{"compound": "ordered Ge0.125Si0.875N2", "space_group": "R-3, #148", "method": "DFT-r2SCAN", "average volume per atom [A^3/atom]": 7.4}
{"compound": "Hf6NiAlSb", "space_group": "P-6, #174", "method": "DFT-r2SCAN", "average volume per atom [A^3/atom]": 20.0}
{"compound": "TaRu2Be", "space_group": "Fm-3m, #225", "method": "DFT-r2SCAN", "average volume per atom [A^3/atom]": 13.5}
{"compound": "Mg2IrAl2", "space_group": "P4/nmm, #129", "method": "DFT-PBEsol", "average volume per atom [A^3/atom]": 20.7}
{"compound": "V3N2", "space_group": "R-3c, #167", "method": "r²SCAN+rVV10", "average volume per atom [A^3/atom]": 9.7}
{"compound": "WRe3CoIr3", "space_group": "P-6m2, #187", "method": "DFT-r2SCAN", "average volume per atom [A^3/atom]": 14.1}
{"compound": "Zr4W2GaB10", "space_group": "P-6m2, #187", "method": "DFT-r2SCAN", "average volume per atom [A^3/atom]": 10.7}
{"compound": "Zr3BeB5", "space_group": "Cmcm, #63", "method": "DFT-r2SCAN", "average volume per atom [A^3/atom]": 10.7}
{"compound": "Ga7AlSb8", "space_group": "F-43m", "method": "r²SCAN+rVV10", "average volume per atom [A^3/atom]": 28.5}
{"compound": "ZrGa3", "space_group": "I4/mmm", "method": "DFT-r2SCAN", "average volume per atom [A^3/atom]": 17.2, "observed": "volume = 17.21 Å³/atom (diffraction)"}
{"compound": "Bi2Mg4O9", "space_group": "R-3c, #167", "method": "DFT-r2SCAN", "average volume per atom [A^3/atom]": 12.4}
{"compound": "Ti2GaN", "space_group": "P4/nmm, #129", "method": "DFT-r2SCAN", "average volume per atom [A^3/atom]": 13.0}